Computed values

formula  space group  functional  result  experiment
Li3GaP2  Cmce  r2SCANh  calculated minimum direct band gap 2.09 eV; calculated density 2.58 g/cm3; formation energy with respect to competing phases -39 meV atom⁻¹  band gap 2.18 eV (powder, UV-Vis reflectance); Li3GaP2 (fluorite type): density 2.48 g/cm³
Mn2CuO6  No. 162  r2SCAN  highest magnetic moment on any atom 2.27 Bohr magnetons; net magnetization 0.42 T; spin polarization ratio at the Fermi energy (absolute value) 100 %  -
Li2SiAs2  No. 43  r2SCAN  calculated density 3.29 g/cm3; cohesive energy Ec 3.25 eV/atom  -
GaIrTaLi  No. 216  PBE  formation energy from the elements -0.58 eV/atom  -
Fe2Rb3O6  No. 1  r2SCAN+U  calculated minimum direct band gap 0.67 eV  -
Si2O5H2  No. 37  r2SCAN+rVV10  formation energy from the elements -2.35 eV/atom  Si2O5H2 (phase not stated): formation enthalpy -499.2 kcal/mol, or -2.4053 eV/atom (298 K)
Fe3CoO6  No. 2  r2SCAN+U  magnetic moment 0.10 μB per atom  -
NbYN2I2  No. 11  r2SCAN+D4  calculated density 5.09 g/cm3  -
Mo2ThSi2C  No. 123  r2SCAN  calculated E_gap 0.00 eV  -
Na2PdH3  P4/mmm  HSE06  calculated minimum direct band gap 1.60 eV; calculated density 2.71 g/cm3; formation energy with respect to competing phases 61 meV atom⁻¹  -
hexagonal Ge2Sb2Te5  P-3m1  HSE06  calculated minimum direct band gap 0.16 eV  optical gap 0.5 eV (hexagonal)
HSiBO3  No. 146  r2SCAN  clamped-ion permittivity ε∞ computed with the r2SCAN functional 1.51  -